ordered In0.5Ga0.5Te (R3m)
functional: PBE+D4
remark: without LO-TO splitting
highest phonon wavenumber at q = 0 (without LO–TO splitting): 248 cm^-1

C5Si9 (R3m)
functional: MACE-MPA-0 (machine-learned potential)
remark: without LO-TO splitting
highest phonon wavenumber at q = 0 (without LO–TO splitting): 729 cm^-1

CdGaOs2Zn4 (R-3m)
functional: PET-OMAD-S (machine-learned potential)
remark: without LO-TO splitting
highest phonon wavenumber at q = 0 (without LO–TO splitting): 211 cm^-1

Pt3Sn (Pm-3m), in the VPt3 lattice
functional: GGA-PBE
remark: without LO-TO splitting
highest phonon wavenumber at q = 0 (without LO–TO splitting): 221 cm^-1

CdI6Pb2 (P3m1)
functional: SevenNet-l3i5+D3(BJ) (machine-learned potential)
remark: without LO-TO splitting
highest phonon wavenumber at q = 0 (without LO–TO splitting): 129 cm^-1

AuCl2Na (P4/mmm)
functional: SevenNet-0 (machine-learned potential)
remark: without LO-TO splitting
highest phonon wavenumber at q = 0 (without LO–TO splitting): 269 cm^-1

BaO6PbZr2 (Pmm2)
functional: r²SCAN
remark: without LO-TO splitting
highest phonon wavenumber at q = 0 (without LO–TO splitting): 709 cm^-1

lonsdaleite-type elemental tin
functional: GGA-PBE
remark: without LO-TO splitting
highest phonon wavenumber at q = 0 (without LO–TO splitting): 180 cm^-1
lab value: Sn (β-Sn, I41/amd): highest zone-centre phonon = 126.6 cm⁻¹ (Γ5 mode, zero-pressure value of fit to pressure data, Raman spectroscopy)

zinc-blende GaP (F-43m)
functional: optB88-vdW
remark: without LO-TO splitting
highest phonon wavenumber at q = 0 (without LO–TO splitting): 342 cm^-1
lab value: highest zone-centre phonon = 367 cm⁻¹ (zinc blende, Raman spectroscopy)

β-indium(II) selenide, -3% (0001) biaxial strain
functional: PBE+D3
remark: without LO-TO splitting
highest phonon wavenumber at q = 0 (without LO–TO splitting): 233 cm^-1
lab value: unstrained InSe (P63/mmc): highest zone-centre phonon = 227 cm⁻¹ (micro-Raman at room temperature)

Ge3HfO9Ti2 (P4mm)
functional: SevenNet-0 (machine-learned potential)
remark: without LO-TO splitting
highest phonon wavenumber at q = 0 (without LO–TO splitting): 971 cm^-1

AuCsO (Cmcm)
functional: GGA-PBEsol
remark: without LO-TO splitting
highest phonon wavenumber at q = 0 (without LO–TO splitting): 530 cm^-1

rock-salt vanadium(IV) carbide
functional: r²SCAN
remark: without LO-TO splitting
highest phonon wavenumber at q = 0 (without LO–TO splitting): 535 cm^-1

C2GeZnZr4 (P-6m2)
functional: SevenNet-0 (machine-learned potential)
remark: without LO-TO splitting
highest phonon wavenumber at q = 0 (without LO–TO splitting): 486 cm^-1

AuGaS2 (P-6m2)
functional: PBE+D3(BJ)
remark: without LO-TO splitting
highest phonon wavenumber at q = 0 (without LO–TO splitting): 317 cm^-1

ordered Sn0.5Ge1.5SiN4 (Pm)
functional: MACE-MPA-0 (machine-learned potential)
remark: without LO-TO splitting
highest phonon wavenumber at q = 0 (without LO–TO splitting): 924 cm^-1

In2SeS (R3m), +3.38% shear strain between [1-100] and [0001]
functional: SevenNet-l3i5+D3(BJ) (machine-learned potential)
remark: without LO-TO splitting
highest phonon wavenumber at q = 0 (without LO–TO splitting): 263 cm^-1

Na3As (trisodium arsenide) (P63/mmc), in the Na3Sb lattice
functional: DFT-LDA
remark: without LO-TO splitting
highest phonon wavenumber at q = 0 (without LO–TO splitting): 176 cm^-1

Ba2O6PbSn (P4/mmm)
functional: MACE-MPA-0 (machine-learned potential)
remark: without LO-TO splitting
highest phonon wavenumber at q = 0 (without LO–TO splitting): 608 cm^-1

NaCl-type silver monochloride, under biaxial strain of +3% in the (110) plane, other dimensions fixed
functional: GGA-PBEsol
remark: without LO-TO splitting
highest phonon wavenumber at q = 0 (without LO–TO splitting): 98 cm^-1
lab value: unstrained AgCl (Fm-3m): highest zone-centre phonon = 105 cm⁻¹ (290 K, far-infrared reflection)

O2PrSTi (P4/mmm)
functional: MACE-MPA-0 (machine-learned potential)
remark: not the ground state; without LO-TO splitting
highest phonon wavenumber at q = 0 (without LO–TO splitting): 374 cm^-1

ordered Ga0.25Al0.75As (Amm2)
functional: GGA-PBEsol
remark: without LO-TO splitting
highest phonon wavenumber at q = 0 (without LO–TO splitting): 376 cm^-1

LiBiF6 (R-3)
functional: GGA-PBEsol
remark: without LO-TO splitting
highest phonon wavenumber at q = 0 (without LO–TO splitting): 540 cm^-1

Sr2TiHfO6 (I4/m)
functional: MACE-MPA-0 (machine-learned potential)
remark: without LO-TO splitting
highest phonon wavenumber at q = 0 (without LO–TO splitting): 795 cm^-1